{"formula": "U₃Si", "sg": "I4/mcm", "case": "(100) plane strained biaxially by +2.4%", "xc": "r2SCAN", "density of states within about 0.2 eV of the Fermi level [states/eV per atom]": 1.950, "energy relative to the unstrained cell [meV/atom]": 20.20, "mean in-plane stress, positive in tension [GPa]": 6.828}
{"formula": "Zr4PbSiN2", "sg": "P2/m", "xc": "HSE06", "density of states within about 0.2 eV of the Fermi level [states/eV per atom]": 0.318, "shear modulus (Hill average) [GPa]": 72.15, "Young's modulus (Hill average) [GPa]": 187.0, "Poisson's ratio (Hill average)": 0.296, "longitudinal speed of sound in a polycrystal [km/s]": 5.654, "transverse speed of sound in a polycrystal [km/s]": 3.044}
{"formula": "PtNi", "sg": "Amm2", "case": "uniaxial strain ∥ [001]: -0.5%", "xc": "WC", "density of states within about 0.2 eV of the Fermi level [states/eV per atom]": 1.680, "spin polarisation near the Fermi level [%]": -66.58, "largest spin moment on one atom [μB]": 0.824, "lab value": "unstrained Ni0.5Pt0.5 (alloy, Fm-3m): ordered moment = 0.28 μB (for Ni, magnetic diffuse neutron scattering)"}
{"formula": "PtVTe₄", "sg": "P2/m", "xc": "rev-vdW-DF2", "density of states within about 0.2 eV of the Fermi level [states/eV per atom]": 0.612, "spin polarisation near the Fermi level [%]": 48.38, "largest spin moment on one atom [μB]": 1.578}
{"formula": "rock salt NbC", "case": "(110) plane strained biaxially by +1.6%", "xc": "r2SCAN", "density of states within about 0.2 eV of the Fermi level [states/eV per atom]": 0.363, "mean Fermi velocity [10⁵ m/s]": 8.177, "energy relative to the unstrained cell [meV/atom]": 11.31, "mean in-plane stress, positive in tension [GPa]": 9.900}
{"formula": "AuZrF₆", "sg": "Fm3̄m", "xc": "PBEsol+SOC", "density of states within about 0.2 eV of the Fermi level [states/eV per atom]": 0.794}
{"formula": "CuAuPtSc", "sg": "Pmmm", "case": "same cell size and shape as ScPtNiCu", "xc": "optB88-vdW", "density of states within about 0.2 eV of the Fermi level [states/eV per atom]": 0.670, "mean Fermi velocity [10⁵ m/s]": 3.440}
{"formula": "BaSnBi2", "sg": "Cmcm", "case": "+1% biaxial strain in the (100) plane", "xc": "r2SCAN", "density of states within about 0.2 eV of the Fermi level [states/eV per atom]": 0.434, "energy relative to the unstrained cell [meV/atom]": 0.651, "mean in-plane stress, positive in tension [GPa]": 0.348}
{"formula": "Ta₃Zr", "sg": "Fm3̄m", "xc": "WC", "density of states within about 0.2 eV of the Fermi level [states/eV per atom]": 1.558, "mean Fermi velocity [10⁵ m/s]": 4.742}
{"formula": "Sn₂AgNi₂", "sg": "P3m1", "xc": "OFR2", "density of states within about 0.2 eV of the Fermi level [states/eV per atom]": 0.353}
{"formula": "BaCu4As2", "sg": "R-3m", "case": "+0.8% biaxial strain in the (0001) plane", "xc": "r2SCAN", "density of states within about 0.2 eV of the Fermi level [states/eV per atom]": 0.199, "energy relative to the unstrained cell [meV/atom]": 1.118, "mean in-plane stress, positive in tension [GPa]": 1.477}
{"formula": "Ir₆AgRh", "sg": "P4/mmm", "xc": "r2SCAN", "density of states within about 0.2 eV of the Fermi level [states/eV per atom]": 1.218, "shear modulus (Hill average) [GPa]": 154.1, "Young's modulus (Hill average) [GPa]": 397.7, "elastic constant C11 [GPa]": 491.6, "elastic constant C12 [GPa]": 225.6, "elastic constant C13 [GPa]": 235.3}